Relaxed structures from a DFT study of Zn on Ga's site in GaN (P63mc)

They can include metastable forms and reference structures, such as a clean host or a free molecule. Learned potentials proposed many of the starting structures, and made any amorphous part.

A periodic cell (Ga35N36Zn, charge +1, net moment 2 μB), relaxed in DD-RSH-CAM with forces of up to 0.10 eV/Å left:
72
Lattice="9.5516 0 0 4.7758 8.2719 0 0 0 10.3689" pbc="T T T"
Ga 6.353 1.885 0.018
Ga 4.777 4.592 -0.001
Ga 12.766 7.307 0.015
N 3.193 1.836 1.944
N 11.151 4.596 1.945
N 6.375 7.34 1.948
N 9.56 7.353 1.948
N 6.369 1.842 1.954
N 4.778 4.59 1.95
N 7.957 4.601 1.95
N 12.745 7.344 1.954
N 9.558 1.837 2.117
Ga 1.65 0.88 2.597
Ga 4.779 0.914 2.592
Ga 7.917 0.89 2.603
Ga 3.189 3.674 2.592
Ga 6.37 3.684 2.599
Ga 9.552 3.737 2.601
Ga 4.787 6.423 2.597
Ga 7.97 6.435 2.592
Ga 11.146 6.431 2.591
N 1.6 0.918 4.543
N 4.785 0.921 4.542
N 3.192 3.677 4.541
N 6.373 3.68 4.545
N 9.559 3.679 4.548
N 4.785 6.43 4.543
N 7.971 6.436 4.542
N 11.155 6.436 4.541
N 7.969 0.919 4.551
Ga 3.197 1.844 5.174
Ga 6.368 1.848 5.173
Ga 9.563 1.842 5.176
Ga 4.78 4.594 5.181
Ga 7.959 4.602 5.178
Ga 11.159 4.6 5.177
Ga 6.375 7.342 5.174
Ga 12.747 7.34 5.174
Ga 9.561 7.354 5.175
N 3.186 1.831 7.128
N 6.368 1.839 7.128
N 9.557 1.836 7.142
N 4.773 4.588 7.137
N 7.958 4.595 7.128
N 11.144 4.592 7.13
N 6.371 7.342 7.123
N 9.555 7.349 7.13
N 12.741 7.343 7.127
Ga 7.959 0.911 7.715
Ga 1.605 0.9 7.754
Ga 4.78 0.914 7.757
Ga 3.182 3.67 7.765
Ga 6.37 3.678 7.765
Ga 9.548 3.688 7.759
Ga 4.783 6.426 7.763
Ga 7.965 6.432 7.766
Ga 11.145 6.431 7.759
N 1.658 0.862 9.713
N 4.802 0.917 9.718
N 7.864 0.857 9.69
N 3.186 3.673 9.723
N 6.373 3.69 9.724
N 9.54 3.756 9.718
N 4.792 6.425 9.723
N 7.976 6.439 9.719
N 11.158 6.447 9.719
Zn 9.663 1.901 10.243
Ga 3.207 1.845 10.367
Ga 7.954 4.618 10.367
Ga 11.161 4.607 10.366
Ga 6.387 7.328 10.366
Ga 9.56 7.351 10.365
